alpha-TeO2 (space group P41212) by HSEsol -> volume per atom 14.4 Å³ per atom [experimental value: volume 14.66 Å³/atom (diffraction)]
LuNi2B2C (space group I4/mmm) by revPBE -> unit-cell parameter a 3.490 Å, cell length c 10.621 Å [experimental value: a = 3.464, c = 10.631 Å (diffraction)]
C15 Fe2Lu by PBE0 -> volume per atom 17.2 Å³ per atom
danburite (CaSi2B2O8) by revPBE -> ε∞ 2.79